We ran PET-OMat-S (machine-learned potential) on K2Na2HfTe4 in C222 and found that its formation energy from the elements is -0.94 eV per atom.
We ran r²SCAN on MgPtZn in Amm2 and found that its electron-phonon resistivity at 300 K is 8.6 μΩ-cm.
We ran r²SCAN on Hf2SiC in P63/mmc (remark: without LO-TO splitting) and found that its highest Γ-point phonon frequency is 579 cm-1.
We ran PBEsol on CdN6 in C2 (at 5 GPa) (remark: without LO-TO splitting) and found that its highest Γ-point phonon frequency is 2177 cm-1.
When AgYZn4 in P6/mmm is calculated with r²SCAN, the cell volume per atom is 17.6 Å^3/atom.
When double perovskite Ba2ScSbO6 (+2.25% biaxial strain in the (001) plane, other dimensions held) is calculated with AM05, the theoretical direct gap Eg,dir is 3.187 eV. Experiment gives unstrained Ba2ScSbO6 (Fm-3m) a band gap of 4.2 eV (powder, diffuse reflectance).
We ran r²SCAN on Tl3SO4F in P-43m (on the lattice of Cs3SO4F) and found that its lowest zone-center optical phonon frequency (negative if imaginary) is -99.60 cm-1.
We ran AM05 on LaRh2SiAs in I4mm and found that its DOS within ~0.2 eV of EF is 0.557 states/eV per atom.
We ran PBEsol on RbAcS2 in P63/mmc and found that its static dielectric constant κ is 11.6.
We ran r²SCAN on Li3YSc2S3Te3 in P31m (+1.6% biaxial strain in the (10-10) plane) (remark: without LO-TO splitting) and found that its highest Γ-point phonon frequency is 360 cm-1.
When InAl2P2Sb in Cm is calculated with HSE06, the theoretical direct gap Eg,dir is 1.729 eV.
When SnGe in R-3m (at 1 GPa) is calculated with r²SCAN, the relative volume change is -1.870 %.
When Ti2Cd in I4/mmm (on the lattice of Ti2Ir) is calculated with r²SCAN, the lowest zone-center optical phonon frequency (negative if imaginary) is 216.7 cm-1.
We ran TASK on BaCaCdO3 in Cmcm and found that its hole effective mass (harmonic mean over directions) is 2.208 m_0.
When HfSnSe2Te2 in C2/m is calculated with rVV10, the theoretical E_gap is 0.00 eV.
We ran PBEsol+DMFT on TiCoSi in P4/nmm and found that its largest long-lived d-shell local moment in the paramagnetic state is 0.181 Bohr magnetons, its highest instantaneous on-site magnetic moment of the d electrons is 1.625 Bohr magnetons and its quasiparticle mass enhancement 1/Z is 1.254.
When Lu2PtPd in Fm-3m is calculated with PET-OMAD-S (machine-learned potential), the K0 is 118 GPa.
When RuTeSe in Pmn21 is calculated with PBEsol, the hole effective mass (harmonic mean over directions) is 0.521 m_0, the G_VRH is 78.25 GPa, the Hill-averaged Young's modulus is 196.5 GPa, the ν (Hill average) is 0.255 and the longitudinal wave velocity of the polycrystalline aggregate is 5.318 km/s.
When SnSi6C in Pm (-2.25% biaxial strain in the (100) plane) is calculated with SOGGA, the energy difference ΔE with respect to the unstrained lattice is 13.76 meV per atom and the average in-plane normal stress (+ tensile, − compressive) is -5.532 GPa.
We ran r²SCAN on Ir2PdGa3 in P4/mmm (+1.5% shear strain between [100] and [001]) and found that its average nearest-neighbor distance is 2.620 Å, its shortest center-to-vertex distance in the Ga coordination polyhedron is 2.605 Å and its maximum distance from Ga to its first-shell neighbors is 3.248 Å.
We ran PBEsol on TiCu2Al in Fm-3m (+1.6% biaxial strain in the (001) plane, other dimensions held) and found that its lowest zone-center optical phonon frequency (negative if imaginary) is 132.5 cm-1.
We ran HISS+SOC on Cs2SnCl2I2 in I4/mmm (+1.6% biaxial strain in the (100) plane, other dimensions held) and found that its lowest zone-center optical phonon frequency (negative if imaginary) is -114.4 cm-1.
When Rh2Ni2MgIn3 in Fmmm is calculated with HSE06, the cell volume per atom is 15.5 Å^3/atom.
We ran HSE06 on Ti2Ni3 in C2/m and found that its DOS within ~0.4 eV of EF is 0.564 states/eV per atom.